Simulation summary

compound  symmetry  case  theory  remark  result  expt.
B2PSb  R3m  -  r2SCAN  -  average volume per atom 14.8 Å^3/atom  -
ordered Ga0.625Al0.375Se0.75S0.25  P3m1, trigonal  (0001)-plane biaxial strain: +1%  PBE+D3(BJ)  -  hole effective mass (harmonic mean over directions) 0.332 mₑ; strain energy 1.478 meV atom⁻¹; mean in-plane stress σ∥ (positive = tensile) 1.120 GPa  -
MnZn4S5  P3m1, trigonal  (11-20)-plane biaxial strain: -2.4%  PBE  doubtful: the gap is so narrow that the bands may be inverted  electron effective mass 2.26 mₑ  -
ordered Sn0.1Ge0.9  Imm2, orthorhombic  -  PET-MAD-S 1.6 (machine-learned potential)  -  average volume per atom 24.2 Å^3/atom  -
ordered Mg0.5Zn0.5  P6_3/mmc, hexagonal  (0001)-plane biaxial strain: +2%  PBEsol  -  lattice strain Δd/d0 of the (0001) planes -1.860 %  -
CrMoN2  P-3m1, trigonal  -  PBE  doubtful  lowest q = 0 optical phonon frequency ν_opt (minus sign if imaginary) 171.3 cm-1  -
LaTiSi2  Pmn2_1, orthorhombic  (001)-plane biaxial strain: +1%  PET-OMAD-S (machine-learned potential)  -  average volume per atom 19.3 Å^3/atom  -
Ba2CuTe3  P-6  -  PBEsol  -  average volume per atom 47.1 Å^3/atom  -
TiGe3O8  Immm, orthorhombic  -  r2SCAN  doubtful: it includes the strain energy of another functional's geometry  formation energy per atom -2.19 eV per atom  -
gaspéite (nickel carbonate)  -  (0001)-plane biaxial strain: -0.5%  mBJ  -  maximum site-projected spin moment 1.819 Bohr magnetons  NiCO3 (R-3c): ordered moment = 1.9 μB (for Ni, at 4.5 K, by neutron diffraction, on a powder)
IrNiSi4  C2/m  -  PBE  -  electronic density of states near the Fermi level (within about 0.4 eV) 0.217 states/eV per atom  -
HfW  Cmmm  -  r2SCAN  -  polycrystalline transverse sound velocity 1.958 km/s; Debye temperature (elastic) 249.3 K  -
TiCrS4  P-6m2, hexagonal  -  rVV10  doubtful  formation energy per atom -0.98 eV per atom  -
TiMoCu6  Pmm2, orthorhombic  -  PBEsol  -  electronic density of states near the Fermi level (within about 0.2 eV) 0.437 states/eV per atom  -
2H-WS2  P63/mmc  at 0.5 GPa  rev-vdW-DF2  -  a 3.166 Å; c-axis lattice parameter 12.29 Å; theoretical density 7.717 g/cm^3; mean NN distance 2.415 Å  WS2 (hexagonal P63/mmc) at ambient pressure: a = 3.164, c = 12.35 Å; WS2 (tungstenite, hexagonal, P63/mmc) at ambient pressure: density = 7.5 g/cm³ (283 K)
CuAu-I-type platinum manganese  -  -  PBEsol  -  theoretical density 14.87 g/cm^3; mean NN distance 2.684 Å; a 2.743 Å; c-axis lattice parameter 3.710 Å; average distance from the Pt site to its 12 nearest neighbors 2.704 Å  a = 2.827 Å (β1, primitive tetragonal, 50 at.% Pt, c/a = 1.298, X-ray diffraction)